{"formula": "rhombohedral In1 O6 Sc1 Zn3", "sg": "#160", "xc": "DFT-PBE", "calculated lowest direct bandgap [eV]": 1.538}
{"formula": "monoclinic Cu2 Ga1 In1 O4", "sg": "#10", "case": "-1% uniaxial strain along [100]", "xc": "B3LYP", "calculated lowest direct bandgap [eV]": 2.672}
{"formula": "As1 P1 S8 Sb2", "case": "2D slab", "xc": "DFT-PBEsol", "calculated lowest direct bandgap [eV]": 0.989}
{"formula": "Li2CeAs2", "sg": "P-3m1", "xc": "PW91", "calculated lowest direct bandgap [eV]": 0.672}
{"formula": "rock-salt NaF", "sg": "Fm-3m", "case": "+2% biaxial strain in the (001) plane", "xc": "DFT-PBEsol", "calculated lowest direct bandgap [eV]": 6.206, "experiment": "unstrained NaF (Fm-3m): band gap 11.5 eV"}
{"formula": "PbSe", "case": "sheet, +2.4% biaxial strain in its plane", "xc": "optB88-vdW", "calculated lowest direct bandgap [eV]": 1.473}
{"formula": "rhombohedral C2 Si1 Zr1", "sg": "#160", "xc": "HSE06@PBE", "calculated lowest direct bandgap [eV]": 1.823}
{"formula": "orthorhombic Ag1 Li1 S1", "sg": "#63", "xc": "HSE06@PBE", "calculated lowest direct bandgap [eV]": 2.736}